{"compound": "NaGeP", "space_group": "P6_3mc, hexagonal", "method": "r2SCAN-L", "computed lowest direct band-gap energy E_dir [eV]": 1.592}
{"compound": "ordered In0.5Ga0.5Se", "space_group": "Pmm2, orthorhombic", "system": "atomically thin sheet, layer count 1", "method": "HISS", "computed lowest direct band-gap energy E_dir [eV]": 2.952}
{"compound": "Na3Ba3As2Bi(10-10)", "space_group": "P-62m, hexagonal", "system": "7.1 Å thick film", "method": "r2SCAN", "computed lowest direct band-gap energy E_dir [eV]": 0.459}
{"compound": "potassium lanthanum sulfide (KLaS2)", "space_group": "R-3m, rhombohedral", "system": "(11-20) surface plane, 4.2 Å thick film", "method": "HSE12s", "computed lowest direct band-gap energy E_dir [eV]": 3.799}
{"compound": "B2 potassium fluoride(110)", "system": "6.7 Å thick film", "method": "LAK", "computed lowest direct band-gap energy E_dir [eV]": 5.401, "measured": "bulk KF (Fm-3m): band gap = 11.0 eV"}
{"compound": "barium zincate (BaZnO2)", "space_group": "Pna2_1, orthorhombic", "system": "(100) surface plane, 6.3 Å thick film", "method": "r2SCAN", "computed lowest direct band-gap energy E_dir [eV]": 2.387}
{"compound": "scheelite rubidium perrhenate", "method": "HSE06", "computed lowest direct band-gap energy E_dir [eV]": 6.000}
{"compound": "BaH4O2Br2(001)", "space_group": "C2/c, monoclinic", "system": "15.2 Å thick film", "method": "HSE12s", "computed lowest direct band-gap energy E_dir [eV]": 5.681}
{"compound": "K4AgCl5(100)", "space_group": "I4, tetragonal", "system": "14.3 Å thick film", "method": "HSE06", "computed lowest direct band-gap energy E_dir [eV]": 4.757}
{"compound": "cadmium polonide (CdPo)", "space_group": "F-43m, cubic", "method": "HSE06", "computed lowest direct band-gap energy E_dir [eV]": 0.212}
{"compound": "calcium tin oxide (CaSnO3)", "system": "slab cut parallel to the (110) plane, ~12 Å thick, indexed on the ordered crystal's axes", "method": "HISS", "computed lowest direct band-gap energy E_dir [eV]": 3.897}
{"compound": "silver antimony sulfide (AgSbS2)", "space_group": "P2/c, monoclinic", "system": "(010) surface plane, 11.4 Å thick film", "method": "HSE06", "computed lowest direct band-gap energy E_dir [eV]": 1.535, "measured": "bulk AgSbS2 (miargyrite, monoclinic, Cc): band gap = 1.72 eV (powder, diffuse reflectance spectroscopy)"}
{"compound": "CsTeSe3(001)", "space_group": "P2_1/c, monoclinic", "system": "6.5 Å thick film", "method": "HSE06", "computed lowest direct band-gap energy E_dir [eV]": 1.074}
{"compound": "InSb5Se4Te5", "space_group": "Cm, monoclinic", "method": "sX-LDA", "computed lowest direct band-gap energy E_dir [eV]": 0.599}
{"compound": "double perovskite MgLa2ZrO6(010)", "system": "5.8 Å thick film", "method": "HISS+SOC", "computed lowest direct band-gap energy E_dir [eV]": 5.140}
{"compound": "Al2BP3", "system": "slab cut parallel to the (100) plane, thickness ≈ 7 Å, indices referred to the ordered cell, Sb substituted for the outermost P", "method": "HISS", "computed lowest direct band-gap energy E_dir [eV]": 1.097}
{"compound": "BaSrSeTe(11-20)", "space_group": "R3m, rhombohedral", "system": "9.3 Å thick film", "method": "PBEsol", "computed lowest direct band-gap energy E_dir [eV]": 1.874}
{"compound": "CdHgS2", "space_group": "R-3m", "system": "(10-10) surface, 5.9 Å film", "method": "r2SCAN+D3(BJ)", "computed lowest direct band-gap energy E_dir [eV]": 0.521}
{"compound": "C2N2H5Cl", "space_group": "Cmc2_1, orthorhombic", "method": "TASK", "computed lowest direct band-gap energy E_dir [eV]": 6.193}
{"compound": "Sr2ZnPBi(110)", "space_group": "Cmc2_1, orthorhombic", "system": "8.5 Å thick film", "method": "HSE06", "computed lowest direct band-gap energy E_dir [eV]": 0.869}
{"compound": "InBSb2(11-20)", "space_group": "P3m1, trigonal", "system": "8.1 Å thick film", "method": "HSE06", "computed lowest direct band-gap energy E_dir [eV]": 0.984}
{"compound": "Mg2CdZn2Se5", "space_group": "Imm2", "method": "PBEsol", "computed lowest direct band-gap energy E_dir [eV]": 1.343}
{"compound": "RbPtO6I(11-20)", "space_group": "P312, trigonal", "system": "5.2 Å thick film", "method": "r2SCAN", "computed lowest direct band-gap energy E_dir [eV]": 1.468}
{"compound": "In2Al3P3As2(010)", "space_group": "Cm, monoclinic", "system": "6.1 Å thick film", "method": "HISS+SOC", "computed lowest direct band-gap energy E_dir [eV]": 1.583}